Simulation summary

r²SCAN+D3(BJ) gives C12H7NO3 (P-1) a volume of 9.7 Å³ per atom. Experiment gives it a volume of 10.20 Å³/atom (293 K, diffraction).

G0W0+BSE gives B-ditantalum pentoxide (C2/c) ((100) in-plane biaxial strain of +2%) a binding energy of the lowest direct exciton of 0.453 eV, an energy of the lowest bright exciton of 4.739 eV and a refractive index at 589 nm with excitons of 2.320. When unstrained Ta2O5 (phase not stated) is measured, the refractive index is 2.27 (at 488 nm).

MACE-MPA-0 (machine-learned potential) gives AgCu2Se4V (P-42m) an elastic constant C44 of 8.06 GPa, a Poisson's ratio (Hill average) of 0.282, a longitudinal speed of sound in a polycrystal of 2.880 km/s, a transverse speed of sound in a polycrystal of 1.588 km/s and an elastic Debye temperature of 179.9 K.

PET-MAD-S 1.6 (machine-learned potential) predicts that CuNa2S4Sb (I-42m) has a bulk modulus of 39 GPa.